Computed values

trigonal IrAg2Y3 in P-3m1, #164 | DFT (PBEsol) | density of electronic states g(E) within roughly 0.4 eV on either side of the Fermi level: 0.640 states/eV per atom | modulus of rigidity (Hill average): 36.14 GPa | Hill-averaged Young's modulus: 96.35 GPa | frequency of the highest optical mode at Γ in the computed cell: 172.7 cm^-1 | enthalpy of mixing ΔH_mix from the Pm-3m end members YIr and YAg: -32.50 meV/atom | polycrystalline Poisson's ratio ν (Hill average): 0.333
trigonal zinc silicon nitride in P3m1, #156 | PET-OMAD-S+D3(BJ) (machine-learned potential) (remark: without LO-TO splitting) | highest-frequency Γ mode without LO–TO splitting: 1017 cm^-1
cubic sodium in Im-3m, #229, at 2 GPa | WC | cell volume per atom: 30.8 Å³/atom; vs measured: Na (Im-3m) at ambient pressure: volume 39.49 Å³/atom (293 K, diffraction)
T2-MgAl2C2 in P-3m1 | PBEsol on HSE06 bands + SOC | one-third of the trace of the electron mobility tensor at room temperature: 222.2 cm²/(V s) | electron mobility perpendicular to the c axis at room temperature: 230.3 cm²/(V s) | electron mobility μe in the c direction at room temperature: 205.9 cm²/(V s) | μe along the stress axis at room temperature: 230.3 cm²/(V s) | mean transverse electron mobility (⊥ to the loading axis, 300 K): 218.1 cm²/(V s) | directionally averaged hole mobility at room temperature: 55.19 cm²/(V s)
trigonal AlGaInN3 in P3m1, #156, -2.4% biaxial strain in the (0001) plane | DFT (PBEsol) | transverse sound velocity vt of the polycrystalline aggregate: 3.732 km s⁻¹ | Debye temperature from elastic constants: 544.4 K
rhombohedral ZnCuSTe in R3m, #160 | DFT (PBEsol) | density of electronic states g(E) within roughly 0.2 eV on either side of the Fermi level: 0.547 states/eV per atom | Fermi velocity averaged over the Fermi surface: 4.467 10⁵ m/s
tetragonal platinum(II) sulfide, -2.25% uniaxial strain along [001] | DFT-LDA | electron effective mass: 1.10 m_0
trigonal ordered Hg0.5Zn0.5S in P3m1, #156 | HSE06 hybrid DFT | computed bandgap energy: 1.52 eV